{"formula": "monoclinic NiCo2Se4", "xc": "optB88-vdW", "mean density of states in a window of roughly ±0.2 eV centred on EF [states/eV per atom]": 0.674}
{"formula": "ZnV2O4", "sg": "R3m", "case": "no spin", "xc": "HSE06", "calculated E_gap [eV]": 0.00}
{"formula": "rhombohedral Bi2Te3", "case": "+2.4% uniaxial strain along [0001]", "xc": "GFN1-xTB (tight binding)", "mean atomic volume [A^3/atom]": 30.3, "experiment": "unstrained Bi2Te3 (R-3m): volume 33.87 Å³/atom (diffraction)"}
{"formula": "BaSrBi4O12", "sg": "C2/m", "case": "+0.8% biaxial strain in the (001) plane", "xc": "r2SCAN", "conduction-band effective mass [m₀]": 0.44}